Computed values

tetragonal InScN2 [P-4m2], biaxially strained by -1% in the (001) plane / DFT-PBEsol / unit-cell edge length a: 3.465 Å / c lattice constant: 4.916 Å / mass density: 5.284 g/cm³ / average nearest-neighbour interatomic distance: 2.106 Å / shortest bond length from In to its first coordination sphere: 2.162 Å / longest In–neighbour distance in the first coordination sphere: 2.162 Å
monoclinic GeSiN2O [Cm], biaxially strained by -1.5% in the (001) plane / DFT (LDA) / unit-cell edge length a: 5.515 Å / unit-cell parameter b: 8.905 Å / c lattice constant: 4.976 Å / mass density: 3.934 g/cm³ / average nearest-neighbour interatomic distance: 1.694 Å / shortest bond length from Si to its first coordination sphere: 1.618 Å
2H-SiGe / DFT-PBEsol / unit-cell edge length a: 3.899 Å / c lattice constant: 6.442 Å / mass density: 3.943 g/cm³ / average nearest-neighbour interatomic distance: 2.393 Å
rhombohedral Ag3BO3 [R-3c], biaxially strained by -0.75% in the (0001) plane / DFT-PBE / unit-cell edge length a: 9.752 Å / c lattice constant: 14.70 Å / mass density: 6.296 g/cm³ / average nearest-neighbour interatomic distance: 1.711 Å / shortest bond length from Ag to its first coordination sphere: 2.141 Å / longest Ag–neighbour distance in the first coordination sphere: 2.141 Å; vs experimental value: unstrained Ag3BO3 (R-3c): a = 9.878, c = 13.512 Å (diffraction)
LaY5O9 [Cm], +0.8% biaxial strain in the (001) plane / DFT-PBE / unit-cell edge length a: 14.24 Å / unit-cell parameter b: 3.581 Å / c lattice constant: 8.715 Å / mass density: 5.517 g/cm³ / average nearest-neighbour interatomic distance: 2.278 Å / shortest bond length from La to its first coordination sphere: 2.322 Å
orthorhombic TaNbAs2 [Imm2] / DFT-r2SCAN / unit-cell edge length a: 3.441 Å / unit-cell parameter b: 3.458 Å / c lattice constant: 11.75 Å / mass density: 10.06 g/cm³ / average nearest-neighbour interatomic distance: 2.617 Å / shortest bond length from As to its first coordination sphere: 2.616 Å
orthorhombic Li5Cl4Br [Immm], biaxially strained by +1.2% in the (010) plane / DFT-PBEsol / unit-cell edge length a: 3.672 Å / unit-cell parameter b: 5.104 Å / c lattice constant: 18.38 Å / mass density: 2.472 g/cm³ / average nearest-neighbour interatomic distance: 2.539 Å / shortest bond length from Br to its first coordination sphere: 2.552 Å
hexagonal Ti2Sn [P6_3/mmc], 7.5 GPa / DFT-PBEsol / unit-cell edge length a: 4.610 Å / c lattice constant: 5.459 Å / mass density: 7.090 g/cm³ / average nearest-neighbour interatomic distance: 2.684 Å / shortest bond length from Ti to its first coordination sphere: 2.661 Å / longest Ti–neighbour distance in the first coordination sphere: 2.991 Å; vs experimental value: Ti2Sn (Ni2In type, P63/mmc) at ambient pressure: a = 4.653, c = 5.7 Å
BaCaHfZrO6 [Pmmm], at 6 GPa / DFT-PBEsol / unit-cell edge length a: 4.078 Å / unit-cell parameter b: 5.773 Å / c lattice constant: 5.779 Å / mass density: 6.629 g/cm³ / average nearest-neighbour interatomic distance: 2.202 Å / shortest bond length from Hf to its first coordination sphere: 2.033 Å
orthorhombic Pt3PdSi2 [Amm2] / DFT-PBEsol / unit-cell edge length a: 7.167 Å / unit-cell parameter b: 11.15 Å / c lattice constant: 6.431 Å / mass density: 14.49 g/cm³ / average nearest-neighbour interatomic distance: 2.431 Å / shortest bond length from Pd to its first coordination sphere: 2.530 Å
CdHg2Zn2S5 [Imm2], -1.5% biaxial strain in the (010) plane / DFT-r2SCAN / unit-cell edge length a: 3.942 Å / unit-cell parameter b: 20.62 Å / c lattice constant: 5.589 Å / mass density: 5.882 g/cm³ / average nearest-neighbour interatomic distance: 2.405 Å / shortest bond length from Hg to its first coordination sphere: 2.536 Å
orthorhombic CsNiZrF7 [Cmcm] / PBE+U / unit-cell edge length a: 6.563 Å / unit-cell parameter b: 11.70 Å / c lattice constant: 8.193 Å